{"formula": "SrSnSb", "sg": "R3", "xc": "AM05", "remark": "doubtful: it includes the strain energy of another functional's geometry", "E_f [eV/atom]": -0.4}
{"formula": "Mo₂SSe₃", "sg": "P3m1, #156", "case": "+2.4% strain applied along the [0001] axis", "xc": "DFT-r2SCAN", "orientationally averaged effective hole mass (harmonic average) [mₑ]": 1.289}
{"formula": "LaSc2FeO6", "sg": "R3", "xc": "PET-OMat-S (machine-learned potential)", "C44 [GPa]": 55.84, "Hill-averaged Poisson ratio": 0.319, "polycrystalline longitudinal sound velocity [km/s]": 6.719, "polycrystalline shear wave velocity [km/s]": 3.463, "elastic Debye temperature θD [K]": 494.8}
{"formula": "cubic BAs", "measured": "band gap 1.82 eV (zincblende)", "xc": "HSE06@PBE", "calculated Eg [eV]": 1.9}
{"formula": "PbSi₂Ge₃", "sg": "P3m1, #156", "case": "(0001) in-plane biaxial strain of +0.75%", "xc": "DFT-PBE", "out-of-plane strain ε⊥ for the (0001) orientation [%]": -0.429}
{"formula": "In4Te2SeS", "sg": "P3m1", "case": "+4.5% shear strain between [0001] and [1-100]", "xc": "PET-MAD-S 1.6+D3(BJ) (machine-learned potential)", "strain energy per atom [meV atom⁻¹]": 1.626, "shear stress σs [GPa]": 0.331}
{"formula": "InGaAlP₃", "sg": "P3m1, #156", "case": "ordered, space group P3m1, 17% unlike pairs", "xc": "DFT-PBE", "calculated density [g/cm3]": 3.722, "mean NN distance [angstrom]": 2.414, "cell parameter a [angstrom]": 3.997, "c-axis length [angstrom]": 39.28}
{"formula": "Ti₂SnO₆", "sg": "C222, #21", "xc": "rigid-ion Morse (force field)", "lowest ω_opt(Γ) (< 0 if imaginary) [cm⁻¹]": 19.38}
{"formula": "Ga₂S₃", "sg": "Imm2, #44", "measured": "Ga2S3 (Cc): highest zone-centre phonon 407 cm⁻¹ (powder, Raman scattering)", "xc": "DFT (LDA)", "remark": "without LO-TO splitting", "highest phonon wavenumber at q = 0 (without LO–TO splitting) [cm⁻¹]": 398}
{"formula": "Fe₂Co₃Pt₇Cu₂", "sg": "P4mm, #99", "xc": "SevenNet-0 (machine-learned potential)", "C44 [GPa]": 68.93, "Hill-averaged Poisson ratio": 0.361, "polycrystalline longitudinal sound velocity [km/s]": 4.172, "polycrystalline shear wave velocity [km/s]": 1.945, "elastic Debye temperature θD [K]": 272.6}
{"formula": "HfCo₆Ge₃Si₃", "sg": "P6̄m2, #187", "case": "-0.75% strain applied along the [112̄0] axis", "xc": "DFT-PBEsol", "c-axis length [angstrom]": 7.642, "calculated density [g/cm3]": 8.717, "mean NN distance [angstrom]": 2.392, "smallest first-neighbour distance of cobalt [angstrom]": 2.353, "first-shell Co bond distance (max.) [angstrom]": 2.559, "average lateral strain [%]": 0.166}
{"formula": "Ba2BiTaO6", "sg": "P4/mmm", "xc": "DFT-PBEsol", "D(E) averaged from about 0.2 eV below to about 0.2 eV above EF [states/eV per atom]": 0.095}
{"formula": "MnNiCl4", "case": "sheet, on the lattice of CdNiCl4", "xc": "DFT-PBE", "magnetic moment [Bohr magnetons per atom]": 1.2}
{"formula": "Zr₂CSi", "sg": "Pmc2₁, #26", "xc": "PET-OMAD-S (machine-learned potential)", "compression modulus [GPa]": 174}
{"formula": "K₃TiF₇", "sg": "P4/mbm, #127", "xc": "DFT-PBE", "calculated density [g/cm3]": 2.646, "mean NN distance [angstrom]": 2.212, "cell parameter a [angstrom]": 8.043, "c-axis length [angstrom]": 5.785, "first-shell ⟨d⟩ at the K site [angstrom]": 2.907}
{"formula": "TiCrC", "sg": "R3m, #160", "xc": "WC", "calculated Eg [eV]": 0.0}
{"formula": "SiTe₂", "sg": "Ibam, #72", "xc": "r²SCAN+rVV10", "remark": "doubtful", "orientationally averaged effective hole mass (harmonic average) [mₑ]": 0.891}
{"formula": "Au₄Cu₂Pd₃In₃", "sg": "P3m1, #156", "xc": "MACE-MPA-0 (machine-learned potential)", "E_f [eV/atom]": 0.0}
{"formula": "Pt2Ge", "sg": "Pnma", "case": "on the lattice of Ni2Ge", "xc": "DFT-PBEsol", "mean NN distance [angstrom]": 2.344, "average distance from the Pt site to its 13 nearest neighbors [angstrom]": 2.589}
{"formula": "Heusler YAu2In", "sg": "Fm-3m", "measured": "volume 20.47 Å³/atom (diffraction)", "xc": "AM05", "V/N [Å³ per atom]": 20}
{"formula": "rock-salt ScBi", "sg": "Fm3̄m, #225", "xc": "DFT-PBEsol", "D(E) averaged from about 0.2 eV below to about 0.2 eV above EF [states/eV per atom]": 0.197, "Fermi-surface average of vF [10⁵ m/s]": 6.478}
{"formula": "Mg₂AsBr", "sg": "R3m, #160", "xc": "r²SCAN+rVV10", "remark": "doubtful: it includes the strain energy of another functional's geometry", "E_f [eV/atom]": -0.9}
{"formula": "TiS2", "sg": "P-3m1", "case": "+3% biaxial strain in the (0001) plane", "xc": "DFT (LDA)", "Fermi-surface average of vF [10⁵ m/s]": 2.860, "strain energy per atom [meV atom⁻¹]": 17.82, "average in-plane normal stress (+ tensile, − compressive) [GPa]": 5.285}
{"formula": "NbNiCu₂", "sg": "F4̄3m, #216", "xc": "DFT-PBE", "E_f [eV/atom]": 0.0}
{"formula": "W₃S₅Te", "case": "2D slab, biaxial in-plane strain ε = -0.75%", "xc": "Stillinger-Weber (force field)", "strain energy per atom [meV atom⁻¹]": 1.490, "avg. in-plane σ2D (tension > 0) [N/m]": -1.098}
{"formula": "Zr6FeTe2", "sg": "P-62m", "xc": "SevenNet-l3i5 (machine-learned potential)", "V/N [Å³ per atom]": 21}
{"formula": "TiSi", "sg": "Cmmm", "case": "+1.6% biaxial strain in the (010) plane", "xc": "DFT-PBEsol", "D(E) averaged from about 0.2 eV below to about 0.2 eV above EF [states/eV per atom]": 0.516, "strain energy per atom [meV atom⁻¹]": 4.290, "average in-plane normal stress (+ tensile, − compressive) [GPa]": 2.701}
{"formula": "Pb2ZrTiO6", "sg": "P4/mmm", "xc": "DFT-HSE06", "calculated Eg [eV]": 3.3}
{"formula": "CdAlGaS₄", "sg": "P2, #3", "case": "-1% strain applied along the [100] axis", "xc": "HSE06@PBE", "calculated Eg [eV]": 3.4}
{"formula": "Li2CoTiO4", "sg": "C2/m", "xc": "MACE-MPA-0 (machine-learned potential)", "V/N [Å³ per atom]": 9}
{"formula": "Co2MoVAs4", "sg": "P-6m2", "xc": "PET-OMat-S (machine-learned potential)", "V/N [Å³ per atom]": 15}
{"formula": "hexagonal-diamond Ge", "measured": "Ge (Fd-3m): density 5.33 g/cm³ (300 K); Ge (P63/mmc): a = 3.986, c = 6.577 Å (nanostructure, synchrotron X-ray diffraction)", "xc": "DFT-PBE", "calculated density [g/cm3]": 5.033, "mean NN distance [angstrom]": 2.493, "cell parameter a [angstrom]": 4.065, "c-axis length [angstrom]": 6.696, "d_min(Ge–any atom) [angstrom]": 2.493}